Simulation summary

sodium metaphosphate (space group #160), using the AgPO3 cell parameters
functional: HSE06@PBE
calculated energy gap: 4.6 eV

CaCu5-type LaCo5 (space group #191)
functional: RPBE
net magnetization: 1.2 Bohr magnetons per atom
observed: saturation moment per atom 1.22 μB

GeBi2Te4 (space group #119)
functional: PET-MAD-S 1.6 (machine-learned potential)
volume per atom: 34 A^3/atom
observed: GeBi2Te4 (R-3m): volume 29.61 Å³/atom (diffraction)

AuCrO2 (space group #166)
functional: DFT (PBE)
density: 9.479 g/cc
average nearest-neighbour interatomic distance: 2.032 Å
lattice constant a: 3.033 Å
lattice constant c: 18.53 Å
average of the 2 shortest interatomic distances from the Au site: 2.110 Å